Volume: theory against experiment

### wurtzite-derived Mg2PN3
| source | value | notes |
|---|---|---|
| hybrid DFT (HSE06) | 10.7 Å³/atom | calculated |
| LAK | 10.8 Å³/atom | calculated |
| GAM | 10.99 Å³/atom | calculated |
| PBE0 | 10.7 Å³/atom | calculated |
| DFT (PBEsol) | 10.81 Å³/atom | calculated |
| DFT (PBE) | 11.07 Å³/atom | calculated |
| vdW-DF3-opt1 | 10.87 Å³/atom | calculated |
| DFT-LDA | 10.57 Å³/atom | calculated |
| expt. | 10.87 Å³/atom | diffraction |

### C6H8N4O2 (P21/c)
| source | value | notes |
|---|---|---|
| r2SCAN+rVV10 | 7.71 Å³/atom | calculated |
| expt. | 8.21 Å³/atom | 100 K, diffraction |

### C2H6Br3InSe (Pnma)
| source | value | notes |
|---|---|---|
| r2SCAN+rVV10 | 17.62 Å³/atom | calculated |
| expt. | 17.96 Å³/atom | 120 K, diffraction |

### arsenolite (As4O6) (Fd-3m)
| source | value | notes |
|---|---|---|
| PET-OMAD-S+D3(BJ) (machine-learned potential) | 15.12 Å³/atom | calculated |
| r2SCAN+D3(BJ) | 16.23 Å³/atom | calculated |
| DFT (r2SCAN) | 17.65 Å³/atom | calculated |
| HSE06+D3 | 16.19 Å³/atom | calculated |
| SevenNet-l3i5+D3(BJ) (machine-learned potential) | 16.84 Å³/atom | calculated |
| DFT-LDA | 14.75 Å³/atom | calculated |
| CHGNet 0.3.0+D3(BJ) (machine-learned potential) | 15.66 Å³/atom | calculated |
| rev-vdW-DF2 | 16.32 Å³/atom | calculated |
| expt. | 16.98 Å³/atom | diffraction |
| expt. | 16.97 Å³/atom | 295 K, diffraction |

### CeScSi (I4/mmm)
| source | value | notes |
|---|---|---|
| DFT (PBE) | 23.82 Å³/atom | calculated |
| DFT (PBEsol) | 22.59 Å³/atom | calculated |
| r2SCAN+rVV10 | 24.44 Å³/atom | calculated |
| SevenNet-0 (machine-learned potential) | 23.77 Å³/atom | calculated |
| DFT (r2SCAN) | 24.74 Å³/atom | calculated |
| MACE-MPA-0 (machine-learned potential) | 23.49 Å³/atom | calculated |
| expt. | 24.26 Å³/atom | diffraction |

### C12H8CoN10 (C2/m)
| source | value | notes |
|---|---|---|
| r2SCAN+rVV10 | 11.36 Å³/atom | calculated |
| expt. | 12.21 Å³/atom | 293 K, diffraction |

### CaMnBi2 (P4/nmm)
| source | value | notes |
|---|---|---|
| DFT (r2SCAN) | 28.3 Å³/atom | calculated |
| MACE-MPA-0 (machine-learned potential) | 28.09 Å³/atom | calculated |
| DFT (PBEsol) | 26.04 Å³/atom | calculated |
| PET-OMat-S (machine-learned potential) | 27.88 Å³/atom | calculated |
| PW91 | 28.09 Å³/atom | calculated |
| r2SCAN+rVV10 | 27.62 Å³/atom | calculated |
| expt. | 28.05 Å³/atom | diffraction |

### EuIr4B4 (P42/n)
| source | value | notes |
|---|---|---|
| DFT (PBE) | 13.05 Å³/atom | calculated |
| DFT (r2SCAN) | 12.89 Å³/atom | calculated |
| PBE+U | 13.17 Å³/atom | calculated |
| expt. | 12.84 Å³/atom | diffraction |

### C6H14N8O2 (C2/c)
| source | value | notes |
|---|---|---|
| r2SCAN+rVV10 | 8.62 Å³/atom | calculated |
| expt. | 9.36 Å³/atom | 294 K, diffraction |

### UNb2O7 (Cmcm)
| source | value | notes |
|---|---|---|
| DFT (r2SCAN) | 12.98 Å³/atom | calculated |
| r2SCAN+U | 13.05 Å³/atom | calculated |
| expt. | 12.96 Å³/atom | diffraction |

### KZn(HPO4)(H2PO4)·H2O (P-1)
| source | value | notes |
|---|---|---|
| DFT (r2SCAN) | 11.23 Å³/atom | calculated |
| r2SCAN+rVV10 | 10.85 Å³/atom | calculated |
| expt. | 11.41 Å³/atom | 298 K, diffraction |

### ThCr2Si2-type KNi2Se2
| source | value | notes |
|---|---|---|
| SevenNet-l3i5 (machine-learned potential) | 20.43 Å³/atom | calculated |
| DFT (r2SCAN) | 20.17 Å³/atom | calculated |
| DFT (PBE) | 20.53 Å³/atom | calculated |
| PET-MAD-S 1.6 (machine-learned potential) | 20.04 Å³/atom | calculated |
| expt. | 20.49 Å³/atom | 300 K, diffraction |
| expt. | 20.49 Å³/atom | diffraction |

### BiNiO(AsO4) (P-1)
| source | value | notes |
|---|---|---|
| r2SCAN+U+rVV10 | 12.81 Å³/atom | calculated |
| r2SCAN+U | 13.07 Å³/atom | calculated |
| DFT (PBE) | 13.59 Å³/atom | calculated |
| PBE+U | 13.65 Å³/atom | calculated |
| hybrid DFT (HSE06) | 13.19 Å³/atom | calculated |
| DFT (r2SCAN) | 13.01 Å³/atom | calculated |
| expt. | 12.98 Å³/atom | diffraction |

### LaV2O6(IO3) (Pbcm)
| source | value | notes |
|---|---|---|
| DFT (r2SCAN) | 14.56 Å³/atom | calculated |
| expt. | 14.53 Å³/atom | 293 K, diffraction |

### Cs6K3GaSb4 (P63/mmc)
| source | value | notes |
|---|---|---|
| r2SCAN+rVV10 | 42.3 Å³/atom | calculated |
| expt. | 42.82 Å³/atom | diffraction |

### vacancy-ordered double perovskite Rb2PdCl6 (Fm-3m)
| source | value | notes |
|---|---|---|
| DFT (PBEsol) | 26.44 Å³/atom | calculated |
| DFT (r2SCAN) | 27.21 Å³/atom | calculated |
| r2SCAN+rVV10 | 26.09 Å³/atom | calculated |
| MACE-MPA-0 (machine-learned potential) | 29.84 Å³/atom | calculated |
| SevenNet-0+D3(BJ) (machine-learned potential) | 26.75 Å³/atom | calculated |
| DFT-LDA | 24.13 Å³/atom | calculated |
| DFT (PBE) | 29.5 Å³/atom | calculated |
| hybrid DFT (HSE06) | 28.62 Å³/atom | calculated |
| expt. | 27.69 Å³/atom | diffraction |